Simulation summary

Task: estimate the DFT (r2SCAN) result for Mg$_2$YSi$_2$ (space group P4/mmm).
Answer: electronic density of states near the Fermi level (within about 0.2 eV) 0.314 states/eV per atom

Task: estimate the SOGGA result for Sc$_3$GaN (space group P6$_3$/mmc).
Answer: volume 16.7 Å^3/atom

Task: estimate the PET-OMat-S+D3(BJ) (machine-learned potential) result for CsKMg$_2$P$_2$ (space group P4mm).
Answer: E$_{form}$ -0.67 eV atom⁻¹

Q: What does DFT (LDA) give for NbAlCo$_4$ (space group F$\bar{4}$3m)?
A: The net spin moment is 0.00 Bohr magnetons per atom.

Task: estimate the DFT (r2SCAN) result for ZrV$_5$Au$_2$ (space group P$\bar{4}$m2).
Answer: electronic density of states near the Fermi level (within about 0.4 eV) 1.229 states/eV per atom, highest zone-center phonon frequency of the computed cell 286.3 cm⁻¹ and enthalpy of mixing ΔH$_{mix}$ from the Pm$\bar{3}$n end members V$_3$Au and Zr$_3$Au 70.79 meV/atom

Q: What does hybrid DFT (HSE06) give for KN$_3$ (space group R$\bar{3}$m)?
A: The density ρ is 1.612 g/cc, the average nearest-neighbor distance ⟨d$_{NN}$⟩ is 1.600 Å, the a is 4.222 Å, the c is 16.24 Å and the average nearest-neighbor distance at the 6-coordinate K site is 2.879 Å.
Experimentally, KN3 (I4/mcm) has a density of 2.038 g/cm³.

Task: estimate the DFT (r2SCAN) result for Lu$_3$SeS$_2$ (space group P$\bar{3}$m1).
Answer: intrinsic resistivity at 300 K 49.0 μΩ·cm

Task: estimate the DFT-PBEsol result for InNiSn (space group F$\bar{4}$3m) (remark: without LO-TO splitting).
Answer: maximum zone-center phonon frequency (no LO-TO splitting) 180 cm⁻¹

Task: estimate the DFT (r2SCAN) result for CsAlSeS (space group Ama2) (+0.5% uniaxial strain along [001]).
Answer: min. optical phonon freq. at Γ (imag. as negative) 28.32 cm⁻¹, mean electronic dielectric constant ε$_∞$ 3.170 and static refractive index n(0) averaged over directions 1.780

Q: What does DFT-PBEsol give for Ge$_2$BiGaSe$_5$ (space group Cm)?
A: The hole eff. mass (directional harmonic avg.) is 0.343 m₀.

Q: What does DFT-PBEsol give for MgCdZnTe$_3$ (space group R3m)?
A: The Θ$_D$ (elastic) is 178.9 K.

Task: estimate the hybrid DFT (HSE06) result for Y$_2$AgGa (space group Amm2).
Answer: polycrystalline shear wave velocity 2.304 km/s and Θ$_D$ (elastic) 263.7 K

Q: What does DFT-PBEsol give for Cd$_4$S$_3$O (space group P$\bar{4}$3m)?
A: The lattice thermal conductivity (κ$_{xx}$ + κ$_{yy}$ + κ$_{zz}$)/3 at 300 K is 6.604 W/(m·K) and the lattice thermal conductivity (κ$_{xx}$ + κ$_{yy}$ + κ$_{zz}$)/3 at 300 K with one isotope per element is 6.786 W/(m·K).

Task: estimate the DFT (r2SCAN) result for Co2FeSi (space group Fm-3m) (+2.25% biaxial strain in the (001) plane, other dimensions held).
Answer: electronic density of states near the Fermi level (within about 0.2 eV) 0.155 states/eV per atom, ⟨v$_F$⟩ 9.955 10⁵ m/s, spin polarization P close to the Fermi level 89.00 %, highest spin moment of any atom 3.158 μ_B, E$_{strain}$ 16.58 meV/atom and mean in-plane stress (negative in compression) 10.34 GPa
In experiments on unstrained Co2FeSi (L2_1 full Heusler, Fm-3m), the ordered moment is 2.6 μB (for Fe, 300 K, XMCD at L2).

Task: estimate the DFT (r2SCAN) result for CaAgRhH$_6$ (space group F$\bar{4}$3m).
Answer: ε$_s$ 10.7

Task: estimate the HISS+SOC result for In$_3$Ga$_2$AsSb$_4$ (space group R3m) (-2.25% uniaxial strain along [0001]).
Answer: calculated band-gap energy 0.28 eV

Q: What does DFT (r2SCAN) give for La2W4SiGe3C2 (space group I4mm) (+1.6% uniaxial strain along [110])?
A: The electronic density of states near the Fermi level (within about 0.4 eV) is 0.403 states/eV per atom, the E$_{strain}$ is 4.932 meV/atom and the applied uniaxial stress (σ > 0 for tension) is 5.793 GPa.

Q: What does PBEsol+SOC give for LaZnSi (space group P6$_3$/mmc)?
A: The electronic density of states near the Fermi level (within about 0.2 eV) is 0.749 states/eV per atom.

Task: estimate the PET-OMat-S (machine-learned potential) result for BaCaCuIn (space group R3m).
Answer: Hill shear modulus 7.65 GPa, Young's modulus (Voigt–Reuss–Hill average) 20.17 GPa, single-crystal elastic constant C11 43.25 GPa, single-crystal elastic constant C12 22.90 GPa, single-crystal elastic constant C13 14.83 GPa and single-crystal elastic constant C33 14.23 GPa

Q: What does DFT-PBEsol give for Au$_2$SnS$_2$Se (space group Cmc2$_1$)?
A: The K$_0$ is 14 GPa.

Q: What does hybrid DFT (HSE06) give for CsKNa$_2$Te$_2$ (space group P4mm)?
A: The calculated band-gap energy is 2.66 eV.

Q: What does WC give for full-Heusler MnCo$_2$Ge (+1.6% uniaxial strain along [111])?
A: The electronic density of states near the Fermi level (within about 0.2 eV) is 0.329 states/eV per atom, the ⟨v$_F$⟩ is 4.941 10⁵ m/s, the spin polarization P close to the Fermi level is 97.68 % and the highest spin moment of any atom is 2.930 μ_B.
Measurements on unstrained MnCo2Ge (Fm-3m) find an ordered moment of 3.25 μB (for Mn, XMCD).

Task: estimate the hybrid DFT (HSE06) result for Ir$_2$RhCu (space group Pmm2).
Answer: calculated band-gap energy 0.00 eV

Task: estimate the MACE-MPA-0+D3(BJ) (machine-learned potential) result for Ca6Se3S2 (space group C2/m).
Answer: K$_0$ 46 GPa